Computed values

crystal  space group  system  functional  remark  cell volume per atom [Å^3/atom]  lab value
B₃InN₃Sb  Cm  -  DFT-PBEsol  -  16  -
KNb₃O₉Rb₂  P3m1  at 3 GPa  DFT-HSE06  -  13  -
FeMnPt3Ni  P4mm  at 4 GPa  DFT-PBEsol  not the ground state  13  -
W5Ni  Cmmm  -  SevenNet-l3i5 (machine-learned potential)  -  15  -
Cd₂PbTe₃  P3m1  -  PET-OMAD-S (machine-learned potential)  -  38  -
FeMgSc₂  P4/mmm  -  DFT-r2SCAN  -  19  -
WTiSe4  Cmmm  -  GFN1-xTB (tight binding)  -  21  -
MAX-phase InNZr₂  -  +1.6% biaxial strain in the (0001) plane  DFT-r2SCAN  -  18  -
Au₂Cu₃In₂Ni  Amm2  -  DFT-r2SCAN  -  15  -
BaCa3Rh6Cu2  R3m  -1.2% uniaxial strain along [0001]  DFT-HSE06  -  18  -
NZr₆  P-31m  -0.5% uniaxial strain along [11-20]  DFT-r2SCAN  -  21  -
CNVW  P3m1  +0.8% uniaxial strain along [1-100]  DFT-PBEsol  -  10  -
AlN₆Sc₅  P4/mmm  -  PET-OMat-S+D3(BJ) (machine-learned potential)  -  11  -
Na3N  Pm-3m  -  WC  -  26  volume = 26.37 Å³/atom (293 K, diffraction)
LaCe2Sn3Bi6  C2/m  -  DFT-r2SCAN  -  29  -
Ge₇La₄Ni₆Pt₂Si  I-42m  -  DFT-PBEsol  -  17  -
rutile titanium dioxide  P4₂/mnm  -  DFT-r2SCAN  -  10  volume = 10.41 Å³/atom (diffraction)
Br₆Rb₂Ta  Fm-3m  -  DFT-HSE06  -  34  -
B₅Bi₂P₂Sb  R3m  -  r2SCAN+D3(BJ)  -  16  -
GeSi5N8  I-4  -  DFT (LDA)  -  10  -
N₂NbTa  Pm  Pm order with 33% unlike pairs  DFT-r2SCAN  -  11  -
Ge₃Si  Imm2  -  GFN1-xTB (tight binding)  -  24  -
As₄Rb₄TiZr  I222  -  PET-OMat-S (machine-learned potential)  -  37  -
Hf₂O₈SiZr  Cmm2  -  DFT-r2SCAN  -  11  -